Simulation summary

Formula  Symmetry  Case  observed  Functional  Remark  Result
strontium chromium fluoride (SrCrF6)  Fm-3m  -  -  MS-B86bl  -  magnetic moment 0.25 μB/atom
orthorhombic CsPbBr3  -  +1% [001] uniaxial strain  unstrained CsPbBr3 (Pnma): volume 39.83 Å³/atom (diffraction)  GGA-PBEsol  -  volume 36.8 Å³/atom
cesium lithium aluminum hydride (Cs2LiAlH6)  Fm-3m  at the lattice parameters of Rb2LiAlH6  -  GGA-PBEsol  -  electron effective mass 0.46 m_e
intermetallic U2RuGa8  P4/mmm  uniaxial [001] strain of +2.4%, laterally clamped  -  HSE  not the ground state; doubtful  largest spin moment on one atom 2.386 μB; energy relative to the unstrained cell 5.715 meV/atom; uniaxial stress, positive in tension 3.981 GPa
lanthanum tin lead oxide (La4SnPbO10)  P2/m  -  -  r²SCAN  -  hole mass (harmonic mean over directions) 1.871 m_e
Na2LiAsSe4  I-4  -  -  r²SCAN  -  hole mass (harmonic mean over directions) 1.006 m_e; median energy of the optical transitions 5.401 eV
NbSn3S2Se6  P2/m  -1.5% [001] uniaxial strain  -  TM  -  density of states within about 0.4 eV of the Fermi level 0.257 states/eV per atom
In2Ga3As2Sb3  R3m  -  -  GGA-PBEsol  -  formation energy -0.12 eV/atom
CdAl4Sb4Se  R3m  -  -  PET-MAD-S 1.6+D3(BJ) (machine-learned potential)  -  volume 28.9 Å³/atom
A15 Ta3Au  -  -1.2% [110] uniaxial strain  -  CHGNet 0.3.0 (machine-learned potential)  -  energy relative to the unstrained cell 0.793 meV/atom; uniaxial stress, positive in tension -1.197 GPa
BeZn2Te2Se  Cm  -  -  GGA-PBEsol  -  shear modulus (Hill average) 28.99 GPa; Young's modulus (Hill average) 74.40 GPa; Poisson's ratio (Hill average) 0.283; longitudinal speed of sound in a polycrystal 4.196 km/s; transverse speed of sound in a polycrystal 2.308 km/s
intermetallic Rh3Ni  P6_3/mmc  -  -  PET-OMat-S (machine-learned potential)  without LO-TO splitting  highest zone-center phonon 248 cm-1
niobium molybdenum selenide (NbMoSe4)  Cmm2  -  -  vdW-DF-cx  -  density of states within about 0.2 eV of the Fermi level 0.618 states/eV per atom
TiMoS2Te2  P-6m2  -  -  rev-vdW-DF2  -  magnetic moment 0.03 μB/atom
WMoSSe3  Pm  -1.6% uniaxial strain along [010]  -  r²SCAN+D3(BJ)  -  longest distance from Mo to its first shell of neighbours 2.542 Å; mean transverse strain 0.311 %
LaPtAuGa2  P4/nmm  -  -  HSE  doubtful: it includes the strain energy of another functional's geometry  formation energy -0.96 eV/atom
intermetallic Ir7Fe2  P-31m  -  -  HSE  not the ground state; doubtful  formation energy -0.10 eV/atom
CI3F  Pnma  at 3 gigapascals  -  r²SCAN+D3(BJ)  doubtful  electron effective mass 1.38 m_e
Mg3Y3RhAgAu  P-6  -  -  LAK  doubtful: it includes the strain energy of another functional's geometry  formation energy -0.52 eV/atom
copper oxide (CuO)  R3m  -  -  r²SCAN  doubtful: two programs disagree under PBEsol  lattice constant c 23.84 Å
intermetallic Fe4CoNi15  P4/mmm  at 12 gigapascals  -  vdW-DF2  -  magnetic moment 1.07 μB/atom
UAsS  I4/mmm  -  UAsS (P4/nmm): ordered moment 1.14 μB (for U, neutron diffraction)  N12  -  density of states within about 0.2 eV of the Fermi level 1.573 states/eV per atom; spin polarisation near the Fermi level 82.51 %; largest spin moment on one atom 2.191 μB
Ga2AlN2Sb  P3m1  -  -  r²SCAN  -  density of states within about 0.2 eV of the Fermi level 0.173 states/eV per atom
KAuS2O8  P-1  -  -  HSE  doubtful: it includes the strain energy of another functional's geometry  formation energy -1.29 eV/atom